Simulation summary

compound  space group  method  remark  result  lab value
ordered AlAs0.5Sb0.5  P-4m2, No. 115  LDA  -  C33 98.11 GPa; C44 46.48 GPa; Poisson's ratio (Hill) 0.259; HV (empirical estimate) 5.557 GPa; isotropic aggregate VP 5.241 km/s; polycrystalline transverse sound velocity 2.988 km/s  -
ScCu2InO4  P-3m1, No. 164  PBE  -  C33 332.7 GPa; C44 19.94 GPa; Poisson's ratio (Hill) 0.354; isotropic aggregate VP 5.852 km/s; polycrystalline transverse sound velocity 2.781 km/s; θD from the mean sound velocity 390.1 K  -
hexagonal La2O3  P-3m1  PBE  -  C33 129.5 GPa; C44 56.31 GPa; Poisson's ratio (Hill) 0.355; isotropic aggregate VP 5.006 km/s; polycrystalline transverse sound velocity 2.376 km/s; θD from the mean sound velocity 311.9 K  Debye temperature 433 K
Cu2GaScO4  P-3m1, No. 164  PBEsol  -  C33 440.6 GPa; C44 22.89 GPa  -
1T-tin(IV) selenide  P-3m1, No. 164  PBE+D3(BJ)  -  C33 30.97 GPa; C44 10.76 GPa; Poisson's ratio (Hill) 0.260  -
InGaAl2N4  P-4m2, No. 115  PBE  -  C33 236.8 GPa; C44 125.5 GPa; Poisson's ratio (Hill) 0.269; HV (empirical estimate) 13.86 GPa; isotropic aggregate VP 7.589 km/s; polycrystalline transverse sound velocity 4.268 km/s  -
sodium yttrium tetrafluoride  R-3m, No. 166  PBE  -  C33 60.87 GPa; C44 24.00 GPa; Poisson's ratio (Hill) 0.258; isotropic aggregate VP 4.912 km/s; polycrystalline transverse sound velocity 2.805 km/s; θD from the mean sound velocity 382.2 K  -
La2Sb  I4/mmm, No. 139  r²SCAN  -  C33 111.4 GPa; C44 28.47 GPa; Poisson's ratio (Hill) 0.252; isotropic aggregate VP 3.811 km/s; polycrystalline transverse sound velocity 2.194 km/s; θD from the mean sound velocity 226.1 K  -
tetragonal lead titanium oxide  -  SCAN  doubtful: it relaxed to a cell whose proportions differ from the given one's by over 8%  C33 58.00 GPa; C44 59.73 GPa; Poisson's ratio (Hill) 0.252; isotropic aggregate VP 4.418 km/s; polycrystalline transverse sound velocity 2.544 km/s; θD from the mean sound velocity 360.0 K  C33 70 GPa (single crystal, Brillouin scattering), C44 69 GPa (tetragonal), Poisson's ratio 0.2 (tetragonal perovskite), Debye temperature 337 K (polycrystal, calorimetric, specific heat)
K2Na2OI2  I4/mmm, No. 139  PBEsol  -  C33 43.50 GPa; C44 5.17 GPa; Poisson's ratio (Hill) 0.303; isotropic aggregate VP 3.023 km/s; polycrystalline transverse sound velocity 1.606 km/s; θD from the mean sound velocity 171.5 K  -
Li2ClF  P4/mmm, No. 123  PBE  -  C33 79.74 GPa; C44 29.44 GPa; Poisson's ratio (Hill) 0.235; isotropic aggregate VP 5.972 km/s; polycrystalline transverse sound velocity 3.512 km/s; θD from the mean sound velocity 490.4 K  -
ordered In0.5Al0.5N  P3m1, No. 156  LDA  -  C33 344.2 GPa; C44 62.14 GPa  -
indium(II) sulfide  P6_3/mmc, No. 194  PBE+D3(BJ)  -  C33 37.33 GPa; C44 9.90 GPa; Poisson's ratio (Hill) 0.270  -
GeCr2SiTe6  R3, No. 146  rVV10  -  C33 32.27 GPa; C44 9.07 GPa; largest local magnetic moment (spin contribution) 2.998 μ_B; Poisson's ratio (Hill) 0.269  -
Al3NAs2  I-4m2, No. 119  PBEsol  -  C33 109.9 GPa; C44 52.92 GPa; Poisson's ratio (Hill) 0.290; HV (empirical estimate) 7.021 GPa; isotropic aggregate VP 6.403 km/s; polycrystalline transverse sound velocity 3.485 km/s  -
boron monophosphide  P6_3/mmc, No. 194  GFN1-xTB (tight binding)  -  C33 23.46 GPa; C44 2.50 GPa; Poisson's ratio (Hill) 0.282  BP (F-43m): Poisson's ratio 0.19